| Formula | Symmetry | System | lab value | Method | Remark | Result |
|---|---|---|---|---|---|---|
| Co2AgAl | P3m1 | -1% strain applied along the [1-100] axis | - | r²SCAN | - | a-axis lattice constant 2.694 Å; cell length c 8.451 Å; crystal density 7.844 g cm⁻³; nearest-neighbor distance averaged over all atoms 2.513 Å; shortest Ag–X distance (X in the first shell) 2.694 Å; longest Ag–neighbour distance in the first coordination sphere 2.804 Å |
| HfTiAl2 | Cmmm | - | - | r²SCAN | - | a-axis lattice constant 5.790 Å; unit cell dimension b 5.796 Å; cell length c 4.138 Å; crystal density 6.704 g cm⁻³; nearest-neighbor distance averaged over all atoms 2.895 Å; mean interatomic distance between hafnium and its 12 nearest neighbouring atoms 2.906 Å |
| α-Rh2As | - | - | a = 5.674 Å (α, anti-CaF2 type (C1)) | r²SCAN | - | a-axis lattice constant 5.697 Å; crystal density 10.08 g cm⁻³; nearest-neighbor distance averaged over all atoms 2.467 Å |
| chalcopyrite CuInSe2 | - | - | a = 5.773, c = 11.55 Å (chalcopyrite, 300 K), density 5.65 g/cm³ (298 K) | r²SCAN | - | a-axis lattice constant 5.803 Å; cell length c 11.67 Å; crystal density 5.683 g cm⁻³; nearest-neighbor distance averaged over all atoms 2.472 Å; shortest In–X distance (X in the first shell) 2.621 Å; longest In–neighbour distance in the first coordination sphere 2.621 Å |
| CO2 | R-3c | 1 GPa | - | r2SCAN+D3(BJ) | doubtful | a-axis lattice constant 9.523 Å; volume change -7.735 % |
| Mg4YSc3Ir2 | Amm2 | -0.75% biaxial strain in the (010) plane | - | r²SCAN | - | a-axis lattice constant 4.461 Å; unit cell dimension b 4.543 Å; crystal density 5.460 g cm⁻³; nearest-neighbor distance averaged over all atoms 2.918 Å; shortest Sc–X distance (X in the first shell) 2.724 Å; longest Sc–neighbour distance in the first coordination sphere 2.818 Å |
| hexagonal LiO | P63/mmc | +0.8% biaxial strain in the (0001) plane | unstrained LiO (P63/mmc): a = 3.142, c = 7.65 Å (experimental geometry quoted from Föppl), density 2.31 g/cm³ | r²SCAN | - | a-axis lattice constant 3.130 Å; cell length c 7.575 Å; crystal density 2.371 g cm⁻³; nearest-neighbor distance averaged over all atoms 1.792 Å; shortest O–X distance (X in the first shell) 1.538 Å; longest O–neighbour distance in the first coordination sphere 1.538 Å |
| ZrZnNi4 | F-43m | 2.5 GPa | ZrZnNi4 (F-43m) at ambient pressure: a = 6.792 Å (powder, X-ray diffraction) | r²SCAN | - | a-axis lattice constant 6.682 Å; crystal density 8.712 g cm⁻³; nearest-neighbor distance averaged over all atoms 2.487 Å; mean bond length between the Zn site and its 16 nearest neighbours 2.800 Å |
| In3SbS2 | Fmmm | - | - | r²SCAN | - | a-axis lattice constant 5.888 Å; unit cell dimension b 5.890 Å; cell length c 17.00 Å; crystal density 5.973 g cm⁻³; nearest-neighbor distance averaged over all atoms 2.721 Å; mean interatomic distance between sulfur and its 6 nearest neighbouring atoms 2.889 Å |
| Cs2TlIrCl6 | Fm-3m | - | - | HSE | - | a-axis lattice constant 10.81 Å; crystal density 4.602 g cm⁻³; nearest-neighbor distance averaged over all atoms 2.723 Å |
| Cs2MgBr4 | I4/mmm | - | - | r²SCAN | - | a-axis lattice constant 5.410 Å; cell length c 17.74 Å; crystal density 3.900 g cm⁻³; nearest-neighbor distance averaged over all atoms 2.965 Å; average distance between each Br atom and its closest neighbour 2.690 Å |
| Li2SnN2 | P-3m1 | - | - | r²SCAN | - | a-axis lattice constant 3.257 Å; cell length c 5.437 Å; crystal density 5.341 g cm⁻³; nearest-neighbor distance averaged over all atoms 2.095 Å; mean interatomic distance between tin and its 6 nearest neighbouring atoms 2.245 Å |